First-principles data

## Li3As (No. 194)
DFT-PBE results
c33: 91.21 GPa
c44: 21.31 GPa
Poisson's ratio (Hill): 0.167
speed of sound (longitudinal, polycrystalline): 5.522 km s⁻¹
polycrystalline shear wave velocity: 3.492 km s⁻¹
Debye characteristic temperature from elastic data: 453.3 K

## TiSiC2 (P3m1)
PET-OMat-S (machine-learned potential) results
c44: 26.46 GPa
Poisson's ratio (Hill): 0.335
speed of sound (longitudinal, polycrystalline): 8.627 km s⁻¹
polycrystalline shear wave velocity: 4.295 km s⁻¹
Debye characteristic temperature from elastic data: 628.9 K

## MoHfN2 (No. 187), pressure: 10 GPa
DFT (r2SCAN) results
DOS near EF (about ±0.2 eV): 0.249 states/eV per atom
avg. Fermi velocity vF: 2.397 10⁵ m/s

## CuBa2O3 (No. 71)
DFT-PBEsol results
crystallographic density Dx: 6.385 g/cm3
mean nearest-neighbour (NN) spacing: 2.186 Å
length of lattice vector a: 3.783 Å
unit-cell parameter b: 4.098 Å
lattice parameter c: 12.96 Å
mean Ba-site bond distance (CN = 7): 2.740 Å

## Ga2ZnRuSc4 (No. 166), -2.25% strain applied along the [0001] axis
DFT-PBEsol results
mean transverse strain ε_trans: 0.432 %

## Pb2Co2RuMn (No. 164)
DFT-PBE results
DOS near EF (about ±0.2 eV): 0.582 states/eV per atom
spin polarisation in the vicinity of the Fermi level: 15.30 %
largest single-site spin moment (m_max): 3.469 Bohr magnetons

## In3Au3Ti2 (No. 38)
DFT-PBE results
DOS near EF (about ±0.2 eV): 0.650 states/eV per atom

## VTi6C2N5 (No. 160)
PET-OMat-S (machine-learned potential) results
average volume per atom: 9.7 Å^3/atom

## HfSiO4 (No. 3)
MACE-MPA-0 (machine-learned potential) results
formation enthalpy: -3.18 eV/atom
expt.: HfSiO4 (I41/amd): formation enthalpy = -2050 kJ/mol (powder, 298 K, drop solution calorimetry)

## NbWAl6 (P4/mmm)
PET-OMAD-S (machine-learned potential) results
average volume per atom: 15.2 Å^3/atom

## W2S3Se (No. 8), pressure: 2 GPa
PBE+D3(BJ) results
average volume per atom: 17.4 Å^3/atom

## HfZrCN (P3m1), -1.2% uniaxial strain along [1-100]
PET-OMat-S (machine-learned potential) results
strain energy per atom: 2.067 meV atom⁻¹
longitudinal stress in uniaxial tension (+) or compression (−): -4.569 GPa

## Y2AlSi2 (Immm), +4.5% uniaxial strain along [010], other dimensions held
DFT (r2SCAN) results
DOS near EF (about ±0.2 eV): 0.460 states/eV per atom
strain energy per atom: 13.90 meV atom⁻¹
longitudinal stress in uniaxial tension (+) or compression (−): 5.168 GPa

## BeCd2S2Se (P3m1)
PET-OMAD-S (machine-learned potential) results
formation enthalpy: -0.62 eV/atom

## GeBiSbSe4 (No. 8)
rev-vdW-DF2 results
mean first-shell distance at the Se site: 2.937 Å

## dyscrasite (Ag3Sb) (No. 25), +2% strain applied along the [001] axis
DFT-PBEsol results
average volume per atom: 18.9 Å^3/atom
expt.: unstrained Ag3Sb (Pmm2): volume = 18.93 Å³/atom (diffraction)

## Al2GaIn2N5 (No. 160), biaxial ε∥ = -2.4%, (0001) plane
PET-OMAD-S+D3(BJ) (machine-learned potential) results
strain energy per atom: 16.13 meV atom⁻¹
mean in-plane stress σ∥ (positive = tensile): -9.026 GPa

## Ga2PdLi (No. 225)
DFT-PBEsol results
average volume per atom: 14.1 Å^3/atom
expt.: volume = 13.87 Å³/atom (diffraction)

## orthorhombic SnWO4, biaxial ε∥ = -2.4%, (010) plane
CHGNet 0.3.0 (machine-learned potential) results
average volume per atom: 13.9 Å^3/atom
expt.: unstrained SnWO4 (Pnna): volume = 13.65 Å³/atom (diffraction)

## NbHf2TiSi4 (No. 47), shear strain of +3.6% between the [010] and [001] directions
DFT-PBE results
calculated Eg: 0.00 eV

## Zn2Cd2Se3Te (No. 6)
PET-OMAD-S (machine-learned potential) results
formation enthalpy: -0.54 eV/atom

## PtNi3Ge2Si2 (Pm), +0.75% biaxial strain in the (001) plane
DFT-PBE results
DOS near EF (about ±0.2 eV): 0.303 states/eV per atom
strain energy per atom: 1.099 meV atom⁻¹
mean in-plane stress σ∥ (positive = tensile): 1.771 GPa

## AgPtMo2 (No. 25)
EAM (force field) results
arithmetic mean of the Voigt and Reuss shear moduli: 31.93 GPa
Young's modulus E in the Hill approximation: 88.95 GPa
Poisson's ratio (Hill): 0.393
speed of sound (longitudinal, polycrystalline): 3.836 km s⁻¹
polycrystalline shear wave velocity: 1.610 km s⁻¹
Debye characteristic temperature from elastic data: 212.2 K

## Al2NCl, 2D sheet
PW91 results
CBM depth below vacuum: 2.85 eV